{"compound": "half-Heusler NbCoSb", "space_group": "F-43m", "method": "DFT (r2SCAN)", "net moment [μB per atom]": 0.33}
{"compound": "Zr21S8", "space_group": "I4/m", "method": "DFT (r2SCAN)", "shear modulus [GPa]": 57, "Young's modulus [GPa]": 149}
{"compound": "ordered Hg0.2Cd0.8S", "space_group": "No. 160", "method": "HSE06+D3", "volume [Å³ per atom]": 24.6}
{"compound": "sodium indate (NaInO2)", "space_group": "No. 166", "method": "DFT (r2SCAN)", "density [g/cm³]": 5.70, "energy above competing phases [meV/atom]": -171, "cohesive energy [eV/atom]": 4.17}
{"compound": "Ca2MoO5", "space_group": "No. 1", "method": "hybrid DFT (HSE06)", "calculated least direct gap [eV]": 3.54, "density [g/cm³]": 3.69, "energy above competing phases [meV/atom]": 70}
{"compound": "Pb5Bi2S8", "space_group": "No. 12", "method": "r2SCAN+rVV10", "net moment [μB per atom]": 0.00}
{"compound": "Er5Ge3N", "space_group": "P63/mcm", "system": "(10-11) surface", "method": "r2SCAN+rVV10", "surface energy [J/m²]": 1.61}
{"compound": "ZrMnAl", "space_group": "Amm2", "method": "DFT (r2SCAN)", "density [g/cm³]": 5.55, "energy above competing phases [meV/atom]": 31, "cohesive energy [eV/atom]": 4.59, "states at Fermi level [per eV per atom]": 0.56}
{"compound": "CsCu2P", "space_group": "No. 141", "method": "AFQMC on cohesion (with the RPA's size correction)", "cohesive energy by AFQMC [eV per atom]": 3.107, "share of the cohesive energy that comes from correlation [%]": 60}
{"compound": "Na3Sc(BO3)2", "space_group": "No. 14", "method": "hybrid DFT (HSE06)", "calculated band gap [eV]": 5.56}
{"compound": "LaPtCuGe2(101)", "space_group": "No. 129", "method": "DFT (r2SCAN)", "work function [eV]": 3.10}
{"compound": "BaSi4O9", "space_group": "No. 150", "method": "diffusion Monte Carlo on cohesion (with LDA's fixed nodes)", "cohesive energy by diffusion Monte Carlo [eV per atom]": 6.38}
{"compound": "Hg3Bi4Sb2", "space_group": "No. 12", "method": "r2SCAN+rVV10", "volume [Å³ per atom]": 30.7}
{"compound": "D019 WCo3", "space_group": "No. 194", "method": "DFT (r2SCAN)", "energy of formation [eV per atom]": 0.09}
{"compound": "Hf3S4", "space_group": "No. 65", "method": "the RPA on formation and cohesion (on r2SCAN's orbitals)", "cohesive energy by the RPA [eV per atom]": 5.85, "formation energy by the RPA [eV per atom]": -1.57}
{"compound": "CuCdF4", "space_group": "No. 14", "method": "r2SCAN+U", "shear modulus [GPa]": 23, "Young's modulus [GPa]": 60}
{"compound": "24R-carborundum", "method": "diffusion Monte Carlo on cohesion (with LDA's fixed nodes, against r2SCAN)", "correction by diffusion Monte Carlo to the cohesive energy [eV per atom]": 0.10}
{"compound": "Rb2K2OBr2", "space_group": "No. 139", "method": "r2SCAN+rVV10", "net moment [μB per atom]": 0.00}
{"compound": "Na2NbH6", "space_group": "No. 189", "method": "DFT (r2SCAN)", "mass that the first step gives off as H2 [%]": 0.70}
{"compound": "wadsleyite (dimagnesium silicate)", "method": "the RPA on formation and cohesion (on r2SCAN's orbitals)", "formation energy by the RPA [eV per atom]": -3.12, "cohesive energy by the RPA [eV per atom]": 5.55, "measured": "formation enthalpy = -2147 kJ/mol, or -3.179 eV/atom (powder, 298 K, drop-solution calorimetry)"}
{"compound": "Ti4CrCuGe5", "space_group": "I222", "method": "DFT (r2SCAN)", "volume [Å³ per atom]": 15.2}
{"compound": "La16Al13", "space_group": "No. 189", "method": "DFT (r2SCAN)", "tensile strain at the peak stress [%]": 16, "ideal tensile strength along c [GPa]": 5.88}
{"compound": "V2O3(SeO4)2", "space_group": "No. 15", "method": "r2SCAN+rVV10", "volume [Å³ per atom]": 12.6}
{"compound": "Sr2MnTeO6", "space_group": "No. 14", "method": "r2SCAN+U", "density [g/cm³]": 5.78, "energy above competing phases [meV/atom]": -39}